crystal & space group & system & functional & remark & result & experiment \\
\hline
Fe6NiPtB8 & C2, No. 5 & - & PBEsol & - & volume per atom 8.2 Å³/atom & - \\
(10$\bar{1}$0)-oriented Y$_{3}$PtAl$_{3}$Si$_{2}$ surface & #189 & 11.8 Å film & HSE12 & - & E$_{vac}$ − E$_{F}$ 2.98 eV & - \\
(11$\bar{2}$0)-oriented MnFe$_{2}$Ni surface & #187 & 4.9 Å film & PBEsol+DMFT & doubtful: the cells may differ in a second way, such as a distortion that only some of them made, so their differences needn't come from the stated change & largest lasting magnetic moment of any d shell in the paramagnetic regime 3.904 μB; max. d-shell μ$_{inst}$ 3.994 μB & - \\
lanthanum diselenide (LaSe$_{2}$) & #12 & As$_\text{Se}$ center (4-fold site), 1 in 20 & MS0 & doubtful & calculated largest eigenvalue gap in the neighborhood of the Fermi level 0.330 eV & LaSe2 (P21/c): band gap = 1.06 eV (film, optical transmission) \\
(100)-oriented anti-K2NiF4-type K$_{4}$OBr$_{2}$ surface & - & 12.8 Å film & PBEsol & - & conduction band minimum below the vacuum level 1.65 eV & - \\
Al$_{2}$SnO$_{5}$ & #63 & neutral V$_\text{Sn}$ center, 48-atom cell & r2SCAN & doubtful: two programs disagree under PBEsol & M$_{tot}$ per cell 4 μB; largest local magnetic moment (spin contribution) 0.816 μB & - \\
KYbS$_{2}$ & - & thin (11$\bar{2}$0)-oriented layer, about 8 Å thick, with Na for the outermost K & PBEsol & - & E$_{vac}$ − E$_{F}$ 4.96 eV & - \\
BaGa4 & I4/mmm & (100) surface, 6.8 Å film & r2SCAN+SOC & - & surface formation energy 0.77 J/m² & - \\
(110)-oriented TaNbMo$_{2}$ surface & #123 & 4.5 Å film & LDA & - & average DOS within approximately ±0.2 eV of the Fermi level 1.446 states/eV per atom & - \\
Ta4SnC2P & P-6m2 & - & r2SCAN+SOC & - & average DOS within approximately ±0.2 eV of the Fermi level 0.371 states/eV per atom & - \\
HfZr$_{3}$Se$_{6}$Te$_{2}$ & #156 & - & r2SCAN+D3(BJ) & - & average DOS within approximately ±0.4 eV of the Fermi level 0.188 states/eV per atom & - \\
ZrTiV$_{2}$N$_{4}$ & #160 & Ni$_\text{V}$ center (site 1 of 4), 25% Ni & r2SCAN & doubtful: the cells may be in different spin or electronic states, so their differences needn't come from the stated change & average DOS within approximately ±0.4 eV of the Fermi level 0.552 states/eV per atom; M$_{tot}$ per cell 5.405 μB & - \\